Simulation summary

HSE06 gives GdErCl6 [C2] (remark: 4f levels left out) a calculated band gap Eg of 5.78 eV. r2SCAN predicts that Ag2InBS4 [I-4] has a number of electrons in occupied 3p states per S atom of 4.6 and a S 3p-band center vs. VBM (occupied states) of -3.36 eV. r2SCAN gives Ti2Rh5Al [Pbam] a formation energy from the elements of -0.91 eV/atom. r²SCAN+rVV10 predicts that MnScInTe3 [P21/m] has a manganese electric field gradient (Vzz) of 0.71 ×10²¹ V/m², an EFG asymmetry parameter η at the Mn site of 0.93, a magnitude of the Mn quadrupole coupling constant of 5.69 MHz, a highest ν_NQR(Mn) of 1.52 MHz, a scandium electric field gradient (Vzz) of 0.57 ×10²¹ V/m² and an EFG asymmetry parameter η at the Sc site of 0.53. In the lab, NdScO3 (Pnma) shows a band gap of 5.52 eV (film, ellipsometry). HSE06 predicts that NdScO3 [Pnma] (remark: 4f levels left out) has a calculated band gap Eg of 6.15 eV. r2SCAN gives Sc6Zn2ON [Fm-3m] a bulk modulus K of 111 GPa. r²SCAN+rVV10 predicts that VSeS [R-3m] has a reflectance at a wavelength of 450 nm of 35 %, a reflectance at a wavelength of 550 nm of 43 %, a reflectance at a wavelength of 633 nm of 47 % and a reflectance at a wavelength of 650 nm of 46 %. r2SCAN gives ScMgNiRh [P4mm] an ε2 at 3 eV excluding the intraband (Drude) term of 8.7 and an ε2 at 5 eV excluding the intraband (Drude) term of 9.0. r2SCAN predicts that PdCu3Au7 [P3m1] has a formation energy from the elements of 0.01 eV/atom. r2SCAN predicts that Sc2RhAl [F-43m] has a formation energy relative to the convex hull of 89 meV per atom, an atomization energy per atom of 4.98 eV/atom and a mass density of 5.35 g/cc. r2SCAN gives Re2C [P63/mmc] a number of electrons in occupied 5d states per Re atom of 5.5, a mean energy of the filled rhenium 5d states measured from the Fermi level of -3.73 eV, a number of electrons in occupied 2p states per C atom of 3.3 and a mean energy of the filled carbon 2p states measured from the Fermi level of -5.46 eV. r2SCAN predicts that Pt2CrAl [P4/mmm] has a magnitude of the Al quadrupole coupling constant of 0.431 MHz and a highest ν_NQR(Al) of 0.129 MHz. r2SCAN gives CaNiCu2Ga4 [R-3m] an atomic volume of 16.3 Å³/atom. r2SCAN gives La2FeB10 [Pbam] an avg. Bader vol. (La) of 18.7 Å³, an avg. Bader vol. (Fe) of 10.9 Å³ and an avg. Bader vol. (B) of 8.8 Å³. r2SCAN predicts that BaYAu2Ge2 [P-3m1] has a real part ε1 of the complex permittivity for 633 nm light of 0.28 and an imaginary part of the relative permittivity at 633 nm of 20. r2SCAN predicts that AgZn2WO6 [P1] has an atomic volume of 12.2 Å³/atom. r2SCAN predicts that CuRhGeS4 [Imma] has a copper electric field gradient (Vzz) of -0.153 ×10²¹ V/m², an EFG asymmetry parameter η at the Cu site of 0.14, a magnitude of the Cu quadrupole coupling constant of 0.813 MHz, a highest ν_NQR(Cu) of 0.408 MHz, a rhodium electric field gradient (Vzz) of -2.61 ×10²¹ V/m² and an EFG asymmetry parameter η at the Rh site of 0.92. r²SCAN+U+rVV10 shifted to the HSE06 gap gives TlMnICl2 [P21/m] a RI at 589 nm (along b) of 2.07, a refractive index at 589 nm in a direction 6° from the a axis of 2.10 and a refractive index at 589 nm for light polarized nearly perpendicular to the ab plane of 2.13. r2SCAN gives Mg8Rh2Ag [C2/m] a reflectance at a wavelength of 450 nm of 61 %, a reflectance at a wavelength of 550 nm of 61 %, a reflectance at a wavelength of 633 nm of 59 % and a reflectance at a wavelength of 650 nm of 60 %. r²SCAN+rVV10 predicts that C9H12N2O4 [Cc] has an avg. Bader vol. (C) of 8.3 Å³, an avg. Bader vol. (H) of 5.3 Å³, an avg. Bader vol. (O) of 17.3 Å³ and an avg. Bader vol. (N) of 14.7 Å³. r2SCAN gives BaCaCu2Ga2 [P-3m1] a dNN(Cu–Ga) of 2.55 Å, a dNN(Ca–Cu) of 3.03 Å and a dNN(Ba–Ga) of 3.53 Å. r2SCAN gives BaPa4O10 [I4/mmm] a number of electrons in occupied 5p states per Ba atom of 5.8, a mean energy of the filled barium 5p states measured from the Fermi level of -13.11 eV, a number of electrons in occupied 6d states per Pa atom of 1.5, a mean energy of the filled protactinium 6d states measured from the Fermi level of -6.58 eV, a number of electrons in occupied 5f states per Pa atom of 1.6 and a mean energy of the filled protactinium 5f states measured from the Fermi level of -3.93 eV. r2SCAN predicts that SrLaY2Ru [P4/mmm] has an ε2 at 3 eV excluding the intraband (Drude) term of 15 and an ε2 at 5 eV excluding the intraband (Drude) term of 2.9. r2SCAN gives Y10Si3Se7 [C2/m] a N_4d(EF) of Y in states/(eV·Y atom) of 0.53, a N_3p(EF) of Si in states/(eV·Si atom) of 0.14 and a N_4p(EF) of Se in states/(eV·Se atom) of 0.061.